Simulation summary

Y$_3$BC$_3$ in P4/mmm; DFT-r2SCAN; atomic volume 15.3 Å3/atom
Mg$_2$ZnTe$_3$ in Cc, gap: own, wavelength: 589, thickness: 500; DFT-r2SCAN; computed Kane parameter E$_p$ for the transition across the lowest direct bandgap 12.68 eV
double perovskite Ba$_2$TmNbO$_6$; DFT-r2SCAN; atomic volume 14.8 Å3/atom
Fe$_2$IrGa in F$\bar{4}$3m; DFT-r2SCAN; mass density 11.97 g cm⁻³; energy relative to competing phases 23 meV/atom; E$_{coh}$ per atom 5.07 eV atom⁻¹; Fermi-level density of states 0.63 per eV per atom
Ca$_8$Fe$_5$Al$_3$O$_{20}$ in Pm; r2SCAN+U; net spin moment 0.00 μB per atom
HfNb$_2$C$_2$ in Immm; DFT-r2SCAN; B$_0$ 214 GPa
ordered Hf$_{0.125}$Zr$_{0.875}$ in Immm, (010) slab; DFT-r2SCAN; surface energy per unit area 1.77 J m-2
SrZn$_2$O$_3$ in Cmc2$_1$; DFT-PBEsol; mean linear thermal expansion coefficient at room temperature (full QHA, PBEsol) 5.6 ×10⁻⁶ K⁻¹; PBEsol share of the thermal expansion from γ > 0 modes offset by γ < 0 modes at room temperature 18 %; min. CLTE over all directions (PBEsol, T = 300 K) -3.9 ×10⁻⁶ K⁻¹; largest eigenvalue of the PBEsol thermal expansion tensor α$_{ij}$ at room temperature 17.4 ×10⁻⁶ K⁻¹
Cs$_2$SnO$_2$ in P$\bar{1}$; HSE06 with spin-orbit coupling; n-region electron density-of-states mass m$_{de}$ 0.90 m_0; computed minimum direct gap minus fundamental gap 0.00 eV
Cs$_2$S$_2$ in Immm, (031) slab; DFT-r2SCAN; surface energy per unit area 0.14 J m-2
CaGeF$_6$ in R$\bar{3}$; DFT-r2SCAN; mass density 3.28 g cm⁻³; energy relative to competing phases -38 meV/atom; E$_{coh}$ per atom 4.71 eV atom⁻¹
Li5BiS4 in Immm; r2SCAN+D4; mass density 3.27 g cm⁻³; energy relative to competing phases 59 meV/atom
HgAs$_2$O$_6$ in P$\bar{3}$1m; DFT-HSE06; computed energy band gap 2.60 eV
Cd$_2$PI in I$\bar{4}$2d; r2SCAN's bands fitted to HSE06's (with spin-orbit coupling); E$_g$ of the adopted band structure in HSE06 with spin-orbit interaction 1.86 eV
Ti$_2$NbAl in Cmcm; isotropic Eliashberg theory in r2SCAN; isotropic Migdal–Eliashberg critical temperature 1.1 K
Nd$_3$Rh$_7$Sb$_4$ in C2/m; DFT-r2SCAN; mass density 9.84 g cm⁻³; energy relative to competing phases 6 meV/atom; Fermi-level density of states 0.65 per eV per atom
Cu$_2$ZnSiTe$_2$S$_2$ in C2; DFT-HSE06; heat of formation -0.47 eV atom⁻¹
TlBSe$_3$ in Cc; AMSET without the carriers' screening of phonons (r2SCAN's bands fitted to HSE06's, with spin-orbit coupling); ratio of POP to total scattering rate for holes in the pristine crystal at T = 900 K 98 %; AMSET p-type PF_best/PF_worst at 900 K and the optimal doping for the best axis 2.1; maximum p-type power factor along the best axis at 900 K from AMSET 4.1 μW/(cm K²); hole conductivity σ$_p$ from AMSET (10¹⁹ holes/cm³, 900 K) 3 S/cm; μ$_p$ from AMSET at 900 K and 10¹⁹ holes/cm³ 2 cm2/V·s
Ca$_2$ZnAsN in Imma; DFT-HSE06; atomic volume 18.5 Å3/atom
Fe$_4$CoB$_2$P in I4/mcm; DFT-r2SCAN; heat of formation -0.26 eV atom⁻¹
cubic RbNiF$_3$; r2SCAN+U; atomic volume 13.6 Å3/atom; vs observed: RbNiF3 (P63/mmc): volume = 14.10 Å³/atom (diffraction)
HgCdPCl in Pmma, (001) slab; r2SCAN+rVV10; ionization energy 6.03 eV
NiTeO$_4$ in P2$_1$/c, temperature: 300, mass of: Te, mass: 184.0; Boltzmann equation in r2SCAN+U, with Te's mass set to 184 (remark: without scattering by spins); lattice thermal conductivity along the b axis at room temperature (BTE, r2SCAN+U) with the atomic mass of one element modified 17.68 W/m·K; phonon thermal conductivity in the c direction at room temperature from the BTE with r2SCAN+U force constants and an artificial mass for one element 25.97 W/m·K
AgAlTe2 in I-42d; DFT-r2SCAN; mass density 5.27 g cm⁻³; energy relative to competing phases -46 meV/atom; E$_{coh}$ per atom 3.19 eV atom⁻¹